Calculated properties

formula	symmetry	system	theory	magnetic moment [Bohr magnetons per atom]	experimental value
orthorhombic TiNbO4	No. 22	-	PBE	0.1	-
1T-chromium ditelluride	No. 164	-	LDA	0.8	saturation moment per atom = 0.7 μB (magnetisation)
orthorhombic NaMnH4	No. 65	(010) surface plane, 13.5-Å-thick slab	PBEsol	0.5	-
orthorhombic FePdNi	No. 44	(010) surface plane, 3.5-Å-thick slab	LDA	1.4	-